Crystal	Symmetry	System	Theory	Remark	Result	measured
KInTe2	#166	-	HSE06	-	computed VBM–CBM gap 1.0 eV	-
B27 titanium monosilicide	-	-	r2SCAN	-	V/N 15 Å^3/atom	-
Li2TlCa4InO8	#65	-	HSE06	-	computed VBM–CBM gap 2.6 eV	-
ZnGa2GeAsP3	#19	-	r2SCAN	-	bulk modulus 82 GPa	-
ScHf9N12	#12	slab: large	RPBE	-	DFT-RPBE adsorption energy E_ads of H -0.10 eV	-
Sc5Si4	Pnma	elements: metals	r2SCAN	another defect is cheaper	lowest antisite pair formation energy 3.83 eV	-
Ni6V2O9	#12	(001) facet	r2SCAN	-	surface formation energy 1.2 J m-2	-
Cu2(SeO2)(SeO4)2	#1	-	r²SCAN+U+rVV10	-	site magnetic moment (max.) 0.74 μ_B; spontaneous magnetization 0.00 T; ferromagnetic stabilization energy relative to the lowest competing magnetic order -9 meV per magnetic atom	-
Ac2GaN3	Pnma	(013) surface	r²SCAN+rVV10	-	electron affinity at the semilocal level 2.13 eV; ionisation potential from a semi-local functional 3.12 eV	-
WC-type molybdenum phosphide	-	-	r2SCAN	-	ρ 7.31 g cm⁻³; formation energy with respect to competing phases -114 meV/atom; cohesive energy 5.21 eV per atom; DOS at the Fermi level 0.37 per eV per atom	density = 7.2 g/cm³ (X-ray)
antiperovskite Cr3AsN	-	-	r2SCAN	the magnetic order is undecided	net magnetic moment μ 0.2 μ_B/atom	-
Zr29Si8C8N30	P-3m1	-	r2SCAN	-	elastic shear modulus 180 GPa; Young's modulus 435 GPa	-
Ti4Ge3	I-43d	(100) surface	r2SCAN	-	surface formation energy 1.9 J m-2	-
Li2CdGeSe4	#121	-	HSE06	-	computed direct band gap 2.44 eV; bandgap calculated with spin–orbit coupling (SOC) 2.30 eV	Li2CdGeSe4 (Pna21): band gap = 2.5 eV (powder, diffuse reflectance)
YHf2O5Cl	P21/c	-	r²SCAN+rVV10	-	ρ 7.73 g cm⁻³; formation energy with respect to competing phases 30 meV/atom; cohesive energy 7.41 eV per atom	-
Ba4TaN4	#15	-	r2SCAN	the magnetic order is undecided	net magnetic moment μ 0.1 μ_B/atom	-
Ba3Pt2	#148	-	r²SCAN+rVV10	-	bulk modulus 36 GPa	-
ScCl2 (scandium dichloride)	#194	(0001) facet	r²SCAN+D4	-	valence band maximum below the vacuum level 4.3 eV	-
LiVO2	#12	-	r²SCAN+U	-	net magnetic moment μ 0.0 μ_B/atom	-
TmAgS2	#62	-	HSE06	4f levels left out	computed VBM–CBM gap 3.1 eV	-
V5Ni2Ru	#123	-	r2SCAN	-	net magnetic moment μ 0.0 μ_B/atom	-
Nb6BiTe	#99	H interstitial defect	r2SCAN	in a cell of 16 atoms	binding energy for single-H insertion 0.57 eV; ΔV on adding one H atom 3.0 Å3	-
Ba2Nb4O7	I4/mmm	-	RPA on RPBE's orbitals, for r²SCAN's lowest face	-	surface formation energy calculated within the random-phase approximation (RPA) 0.72 J m-2	-
ScTi5N4	#47	(011) facet	r2SCAN	-	work function φ 3.7 eV	-